Computed values

Formula, Space group, Method, Volume [Å³ per atom], experimental value
ScCo4As2, P4_2/mnm, r2SCAN, 13.4, -
BaF2, P4_2/mnm, HSE06, 24.0, BaF2 (Fm-3m): volume = 19.86 Å³/atom (diffraction)